At the r2SCAN+rVV10 level, Cu$_5$FTe$_2$ [I-4c2] shows a density of 7.22 g/cm³, an energy above competing phases of 145 meV/atom, a cohesive energy of 3.57 eV/atom and a states at Fermi level of 0.00 per eV per atom. According to r2SCAN, the (11-1) surface of B$_6$LiNa$_5$O$_{12}$ [C2] has a surface energy of 0.41 J/m2. According to r2SCAN, Cr$_2$Mn$_2$TiZr [Imm2] has a bulk modulus of 88 GPa. At the r2SCAN+U level, the (001) surface of Mn$_2$O$_6$TcTi [Pc] (remark: may be polar) shows a surface energy of 1.42 J/m2. According to r2SCAN, V3In2Sn5 [Amm2] has a net moment of 0.01 μB/atom. At the the RPA on the volume (on PBEsol's orbitals) level, BeNa$_2$O$_2$ [Ibam] shows a volume by the RPA of 10.19 Å³ per atom. Experimentally, BeNa2O2 (P21) has a volume of 11.89 Å³/atom (diffraction). According to r2SCAN, AlOs$_3$Tc$_4$ [C2/m] has a density of 14.65 g/cm³ and an energy above competing phases of 57 meV/atom. At the AFQMC on cohesion (with the RPA's size correction) level, Ba$_3$CaO$_4$ [Amm2] shows a cohesive energy by AFQMC of 5.10 eV per atom and a share of the cohesive energy that comes from correlation of 39 %. At the r2SCAN level, the (101) surface of RhSbY$_2$ [Pnma] shows a surface energy of 0.93 J/m2. At the r2SCAN level, HfNSc$_2$ [P6$_3$/mmc] shows an energy of formation of -1.05 eV/atom. At the r2SCAN+rVV10 level, Cs$_2$HNa [R-3m] shows a largest atomic moment of 0.06 μB, a magnetisation of 0.03 T and a size of the spin polarisation at Fermi level of 22 %. At the r2SCAN level, AuFeS$_4$Sr$_2$ [P-1] shows a volume of 27.2 Å³/atom. According to r2SCAN, Ir$_4$PbTe$_3$ [P6$_3$/mmc] has a theoretical band gap of 0.00 eV. At the HSE06, on r2SCAN's cells level, O$_4$SiTl$_4$ [I-4] shows a HSE06 gap's slope with the logarithm of the volume of 3.76 eV. At the r2SCAN level, Au$_3$Ni$_2$Y [P6/mmm] shows an energy of formation of -0.30 eV/atom. According to r2SCAN+rVV10, Be$_6$P$_2$SSi [P-4m2] has a density of 2.23 g/cm³, an energy above competing phases of 119 meV/atom and a cohesive energy of 4.14 eV/atom.